We ran hybrid DFT (HSE06) on KUF$_6$ in R$\bar{3}$ (remark: doubtful) and found that its bulk modulus is 10 GPa. We ran hybrid DFT (HSE06) on Ba$_4$BiO$_6$ in R$\bar{3}$c (-2.4% (10$\bar{1}$0) biaxial strain) and found that its density of states within about 0.4 eV of the Fermi level is 0.227 states/eV per atom, its energy relative to the unstrained cell is 10.12 meV/atom and its mean in-plane stress, positive in tension is -3.711 GPa. We ran DFT (r2SCAN) on ordered Ti$_2$IrSi$_{1.5}$Ge$_{0.5}$ in Imma and found that its density is 8.218 g/cm³, its mean distance to the nearest neighbour is 2.468 Å, its lattice constant a is 7.840 Å, its lattice constant b is 8.726 Å and its lattice constant c is 8.658 Å. When CuVF6 in R-3 is calculated with DFT (r2SCAN), the shear modulus (Hill average) is 24.15 GPa, the Young's modulus (Hill average) is 59.24 GPa, the elastic constant C11 is 59.40 GPa, the elastic constant C12 is 8.39 GPa and the elastic constant C13 is 30.72 GPa. We ran rVV10 on C$_{16}$H$_{10}$ZnN$_4$O$_2$ in P$\bar{1}$ (-2.4% axial strain in the [100] direction) and found that its hole mass (harmonic mean over directions) is 2.402 m_e, its energy relative to the unstrained cell is 0.098 meV/atom and its uniaxial stress, positive in tension is -0.119 GPa. When Cr$_2$Ni$_{21}$B$_6$ in Fm$\bar{3}$m is calculated with DFT (PBE), the volume is 9.8 Å³ per atom. When AgCu8 in P-31m (+1% uniaxial strain along [1-100], other dimensions held) is calculated with GFN1-xTB (tight binding), the energy relative to the unstrained cell is 0.571 meV/atom and the uniaxial stress, positive in tension is 1.087 GPa. When S in P42/mnm is calculated with r2SCAN+D3(BJ), the density is 2.304 g/cm³, the mean distance to the nearest neighbour is 1.884 Å, the lattice constant a is 5.611 Å, the lattice constant c is 2.936 Å and the mean distance from the S site to its first shell of neighbours is 1.884 Å. Measurements on S (Fddd) find a density of 2.1 g/cm³ (293 K). We ran MACE-MPA-0 (machine-learned potential) on B1 ZnS and found that its shear modulus (Hill average) is 46.26 GPa, its Young's modulus (Hill average) is 117.4 GPa, its elastic constant C11 is 131.4 GPa, its elastic constant C12 is 61.01 GPa, its elastic constant C44 is 55.53 GPa and its Poisson's ratio (Hill average) is 0.269. Experiment gives ZnS (F-43m) a Young's modulus of 74.5 GPa (Cleartran). Experiment gives ZnS (cubic, F-43m) a shear modulus of 33 GPa (polycrystal, 293 K). Experiment gives ZnS (phase not stated) a Poisson's ratio of 0.29 (CVD). We ran LAK on Zr$_5$S$_4$ in I4/m and found that its calculated band gap is 0.00 eV. When PtNiSi in P4/nmm is calculated with rMS-RPBEl, the calculated band gap is 0.00 eV. Measurements on PtNiSi (P-62m) find a band gap of 0 eV (metallic, no gap). When FeCo2Ga in P4/mmm is calculated with OFR2, the magnetic moment is 1.24 μB per atom. In experiments on FeCo2Ga (Fm-3m), the saturation moment per atom is 1.292 μB. We ran r2SCAN+D3(BJ) on CdI2-type SiS$_2$ in P$\bar{3}$m1 and found that its volume is 18.1 Å³ per atom. Experiment gives SiS2 (I-42d) a volume of 21.34 Å³/atom (diffraction). When Ag$_3$CuSe$_2$ in R32 ((11$\bar{2}$0) in-plane biaxial strain of -1.5%, no out-of-plane cell relaxation) is calculated with DFT (r2SCAN), the energy relative to the unstrained cell is 4.742 meV/atom and the mean in-plane stress, positive in tension is -2.502 GPa. We ran DFT (PBEsol) on Mn$_4$Al$_3$ in I4/mmm and found that its calculated band gap is 0.00 eV. We ran PBE0 on Ca$_2$MnO$_3$ in Immm and found that its largest spin moment on one atom is 4.549 μB and its median energy of the optical transitions is 11.79 eV.